Calculated properties

DFT (PBEsol) run on Zr3MoAu2 (P4/mmm) finished: average DOS within approximately ±0.2 eV of the Fermi level = 0.903 states/eV per atom, Hill-averaged shear modulus GH = 38.72 GPa, Hill-averaged Young's modulus = 107.1 GPa, c11 = 199.4 GPa, c12 = 133.0 GPa, c13 = 129.7 GPa
HSE03 run on BaMgSe2 (Cmcm), cell parameters taken from BaMgS2 finished: theoretical E_gap = 2.36 eV
r2SCAN+SOC run on Ca2C3 (C2/m) finished: harmonic average of the effective mass of holes over crystal directions = 0.892 m0
PET-MAD-S 1.6+D3(BJ) (machine-learned potential) run on K3RbI4 (Cmmm) finished: ΔHf = -1.93 eV per atom
rVV10 run on α-As2Te3 (C2/m), -1% biaxial strain in the (001) plane finished: volume = 30.1 A^3/atom [expt.: unstrained As2Te3 (C2/m): volume = 28.35 Å³/atom (300 K, diffraction)]
MACE-MPA-0 (machine-learned potential) run on C54-titanium disilicide, uniaxial strain ∥ [100]: +2.4% finished: strain energy = 5.698 meV per atom, uniaxial stress (tension positive) = 5.449 GPa
PET-OMAD-S (machine-learned potential) run on MgIr2In (Fm-3m) finished: speed of sound (longitudinal, polycrystalline) = 4.512 km/s, polycrystalline shear wave velocity = 2.421 km/s, elastic Debye temperature θD = 321.9 K
DFT (PBEsol) run on TiMoNi (I4mm) finished: elastic Debye temperature θD = 316.6 K